DFT results

At the PET-MAD-S 1.6+D3(BJ) (machine-learned potential) level, Ba$_{2}$HfPbO$_{6}$ (P4/mmm, #123) (ε$_{biax}$ = +3% in the (001) plane) shows a lowest zone-center optical phonon frequency (negative if imaginary) of 36.16 1/cm.
At the r2SCAN meta-GGA level, a sheet of Pd2TeSeS2 (+1% biaxial strain in its plane) (remark: doubtful: it includes the strain energy of another functional's geometry) shows a strain energy of 4.642 meV/atom.
At the PBEsol+SOC level, TaNbP$_{2}$ (P$\bar{6}$m2, #187) (ε$_{biax}$ = +2.25% in the (0001) plane) (remark: doubtful) shows a DOS within ~0.2 eV of E$_{F}$ of 0.222 states/eV per atom.
According to PBE+D3(BJ), Janus SnSSe (P3m1, #156) has a C33 of 31.10 GPa and a C44 of 10.88 GPa.
At the DFT (PBEsol) level, RhRuZn$_{2}$ (Fm$\bar{3}$m, #225) shows a C12 of 184.7 GPa, a C44 of 128.6 GPa, a maximum local spin moment of 0.542 μB, a ν (Hill average) of 0.343, a longitudinal wave speed c$_{L}$ in a polycrystal of 5.343 km/s and a polycrystalline shear wave velocity of 2.612 km/s.
According to LDA+U, Cd$_{3}$Sn$_{2}$MgO$_{6}$ (P4mm, #99) has an average volume per atom of 15.2 Å³ per atom.
At the DFT (PBEsol) level, ZrMoH (Amm2) shows a formation energy per atom of -0.15 eV atom⁻¹.
According to PBE+D3(BJ), hafnium chloronitride (R$\bar{3}$m, #166) ((0001)-plane biaxial strain: +2.4%, cell clamped out of plane) has an avg. NN distance r$_{NN}$ of 2.339 Å, a d$_{min}$(Hf–first shell) of 2.128 Å and a longest Hf bond length in the first coordination shell of 2.154 Å.
According to r2SCAN meta-GGA, TiRuO$_{4}$ (Cmmm, #65) has a DOS within ~0.2 eV of E$_{F}$ of 0.389 states/eV per atom, a spin polarization near the Fermi level of -91.62 % and a maximum local spin moment of 1.151 μB.
According to PET-OMat-S+D3(BJ) (machine-learned potential), BaNCSCl (P2$_{1}$/m, #11) (+3% [010] uniaxial strain) has an average volume per atom of 23.3 Å³ per atom. In experiments on unstrained BaNCSCl (P21/m), the volume is 23.32 Å³/atom (diffraction).
According to DFT (PBEsol), CuBi (P63/mmc) (+2.4% uniaxial strain along [1-100]) has a unit-cell edge length a of 4.409 Å, a lattice parameter c of 5.067 Å, a crystal density of 10.80 g/cc, an avg. NN distance r$_{NN}$ of 2.676 Å, a d$_{min}$(Cu–first shell) of 2.533 Å and a longest Cu bond length in the first coordination shell of 2.835 Å.
At the DFT (PBE) level, Al$_{5}$C$_{3}$N (P6$_{3}$/mmc, #194) shows a hole effective mass (harmonic mean over directions) of 0.692 m_e.
According to DFT-LDA, CdSnO$_{2}$ (P4mm, #99) (remark: doubtful: it includes the strain energy of another functional's geometry) has a formation energy per atom of -1.17 eV atom⁻¹.
At the DFT (PBEsol) level, LiSb$_{3}$O$_{8}$ (P2$_{1}$/c, #14) (at 3 GPa) shows a unit-cell edge length a of 5.612 Å, a b of 4.688 Å, a lattice parameter c of 10.30 Å, a crystal density of 6.172 g/cc and an avg. NN distance r$_{NN}$ of 1.977 Å. In the lab, LiSb3O8 (P21/c) shows a = 5.602 Å (powder, X-ray diffraction, on the paper's own axes).
According to rev-vdW-DF2, copper dialuminide (I4/mmm, #139) ((001)-plane biaxial strain: +2.4%, cell clamped out of plane) has a DOS within ~0.2 eV of E$_{F}$ of 0.363 states/eV per atom and an average band velocity magnitude at E$_{F}$ of 11.36 10⁵ m/s.
At the PET-MAD-S 1.6 (machine-learned potential) level, HfZrMo$_{4}$ (F$\bar{4}$3m, #216) (at 10 GPa) shows an average volume per atom of 17.0 Å³ per atom.
According to DFT-LDA, Cd$_{3}$SeTe$_{2}$ (P3m1, #156) (at 1.5 GPa) has a theoretical electronic band gap of 0.22 eV.
At the rev-vdW-DF2 level, SnGeSb$_{8}$Te$_{14}$ (P2/m, #10) shows a unit-cell edge length a of 7.517 Å, a b of 4.327 Å, a lattice parameter c of 23.62 Å, a crystal density of 6.381 g/cc, an avg. NN distance r$_{NN}$ of 3.046 Å and a conventional unit cell angle β of 90.37 °.
According to SevenNet-0+D3(BJ) (machine-learned potential), InGaSeTe (P-6m2) has an average volume per atom of 29.5 Å³ per atom.
According to HSEsol, Ga$_{2}$AlN$_{3}$ (P3m1, #156) (33% unlike-species pairs, P3m1 ordering) has a theoretical minimum vertical band gap of 3.735 eV. Experimentally, Ga2AlN3 (alloy, P63mc) has a band gap of 4.09 eV (film, photoluminescence peak).
At the PW91 level, Be$_{2}$Ti (Fd$\bar{3}$m, #227) (at 9 GPa) shows a DOS within ~0.2 eV of E$_{F}$ of 0.452 states/eV per atom, a spin polarization near the Fermi level of 13.37 % and a maximum local spin moment of 0.829 μB.
According to rigid-ion Morse (force field), BST 50/50 (P4/mmm, #123) (33% unlike-species pairs, P4/mmm ordering) has an average volume per atom of 12.4 Å³ per atom.
At the PBE+U level, LiAg$_{2}$MnO$_{3}$ (P4$_{2}$/mnm, #136) shows a net magnetization of 0.00 μB per atom.
At the r2SCAN meta-GGA level, PtCo3GeSi3 (Pm) (-1.2% biaxial strain in the (001) plane) shows a N(E$_{F}$) of 0.227 states/eV per atom, a strain energy of 4.236 meV/atom and a ⟨σ$_{∥}$⟩ (tension positive) of -4.366 GPa.